rubidium tetrachlorocuprate(II) (Rb₂CuCl₄) (Cmce) by HSE06 hybrid DFT -> bulk elastic modulus 14 GPa
Ce3Pd3Bi4 (I-43d) by r2SCAN+rVV10 -> atomization energy per atom 4.54 eV per atom
Nd2Te3 (Pnma) by r2SCANh -> lattice parameter a 12.330 Å, lattice constant b 4.431 Å, length of lattice vector c 12.077 Å [measured: a = 12.186, b = 4.387, c = 11.869 Å (153 K, diffraction, on the paper's own axes)]
Ag2WO4 (Pnn2) by B3LYP -> theoretical energy gap 3.58 eV [measured: optical gap 3.22 eV (at an unstated temperature, on a commercial sample)]
caesium tetrachlorocuprate (Cs₂CuCl₄) (Pnma) by r2SCAN meta-GGA -> lattice parameter a 9.820 Å, lattice constant b 7.623 Å, length of lattice vector c 12.352 Å [measured: a = 9.719, b = 7.658, c = 12.358 Å (diffraction, on the paper's own axes)]
alpha-dilanthanum trisulfide by rev-vdW-DF2 -> V/N 24.7 Å³/atom [measured: volume 25.78 Å³/atom (diffraction)]
defect chalcopyrite mercury selenogallate by HSE06+D3 -> theoretical energy gap 1.97 eV [measured: band gap 1.95 eV (300 K, unpolarized, optical absorption)]
Heusler Ni2NbGa (Fm-3m) by r2SCAN meta-GGA -> V/N 13.1 Å³/atom
half-Heusler titanium nickel stannide by r2SCAN+D4 -> V/N 17.0 Å³/atom [measured: volume 17.44 Å³/atom (diffraction)]
beryllium orthosilicate (Be₂SiO₄) (R3̄) by BLYP -> stiffness matrix element C33 366 GPa, stiffness matrix element C44 88.6 GPa, stiffness matrix element C66 91.9 GPa [measured: C33 391 GPa (phenacite, single crystal, 298 K), C44 91.4 GPa]
lanthanum dititanate (La₂Ti₂O₇) (P2₁) by RPBE (remark: of the electrons alone, at long wavelengths) -> refractive index (RI) 2.30, optical anisotropy Δn 0.141
monoclinic indium orthoniobate by optB86b-vdW -> V/N 12.2 Å³/atom [measured: volume 11.96 Å³/atom (diffraction)]
gallium(III) antimonide (GaSb) by HSE06+D3 (remark: of the electrons alone, at long wavelengths) -> refractive index (RI) 3.63, optical anisotropy Δn 0.000 [measured: refractive index 3.843 (at 10000 nm, 300 K, reflectance and transmission)]
calcite-type nickelous carbonate by LAK -> spin moment per Ni atom 1.71 μB [measured: ordered moment 1.9 μB (for Ni, at 4.5 K, by neutron diffraction, on a powder)]
caesium antimony bromide (Cs₃Sb₂Br₉) (P3̄m1) by SCAN -> V/N 37.8 Å³/atom [measured: volume 37.80 Å³/atom (diffraction)]
K2Te (Fm-3m) by r2SCAN meta-GGA -> atomization energy per atom 2.55 eV per atom [measured: cohesive energy 2.52 eV per atom (heats of formation)]
Na₂Be₄(B₂O₅)(BO₃)₂ (P1) by rev-vdW-DF2 -> formation energy from the elements -2.63 eV per atom
barium manganese trioxide (BaMnO₃) (P6₃mc) by DFT-LDA -> highest phonon frequency as q → 0 including the nonanalytic term 697 cm^-1
SrMn2As2 (P-3m1) by revTPSS (remark: in its own antiferromagnetic order) -> net magnetic moment μ 0.00 μB/atom
sodium iridate (Na₂IrO₃) (C2/m) by r2SCANh -> formation energy from the elements -1.36 eV per atom
Ruddlesden-Popper distrontium titanate (I4/mmm) by BLYP (remark: the highest polar mode's) -> νTO(Γ) 500 cm^-1
Eu2O2(SO4) (C2/c) by revPBE+D3 -> net magnetic moment μ 1.33 μB/atom
iseite (Mn₂Mo₃O₈) by PBE0 -> theoretical energy gap 3.40 eV
rutile-type ruthenia by B3LYP (remark: without LO-TO splitting) -> highest optical phonon frequency at Γ 756 cm^-1 [measured: highest zone-centre phonon 716 cm⁻¹ (rutile, single crystal, B2g, highest of Raman-active modes only, Raman scattering)]
chromium gallium carbide (Cr₂GaC) (P6₃/mmc) by HSEsol (remark: in its own antiferromagnetic order) -> net magnetic moment μ 0.00 μB/atom
orthorhombic barium dibromide (Pnma), geometry optimized at the r²SCAN+rVV10 level by HSE06 hybrid DFT -> theoretical energy gap 5.34 eV
TeI4 (I41/amd) by HSEsol -> theoretical direct band gap 2.46 eV
manganese bismuth telluride (Bi₂MnTe₄) (R3̄m) by PBE0 -> V/N 33.2 Å³/atom [measured: volume 31.69 Å³/atom (diffraction)]
bismuth tungsten oxide (Bi₂WO₆) (Pca2₁) by r2SCAN meta-GGA -> formation energy from the elements -1.84 eV per atom [measured: formation enthalpy -1441 kJ/mol (oxide-melt solution calorimetry)]
zircon-type ytterbium vanadate by HSE06+D3 (remark: in its own antiferromagnetic order) -> net magnetic moment μ 0.00 μB/atom
manganese(II) metasilicate (MnSiO₃) (P2₁/c) by B3LYP -> polycrystalline shear modulus G 41.9 GPa, Young's modulus of a randomly oriented polycrystal 106 GPa, isotropic transverse contraction ratio 0.265, stiffness matrix element C11 93.5 GPa, stiffness matrix element C12 42.1 GPa, stiffness matrix element C13 57.3 GPa
common salt (NaCl) by HSE06+D3 -> V/N 21.0 Å³/atom [measured: volume 22.19 Å³/atom (diffraction)]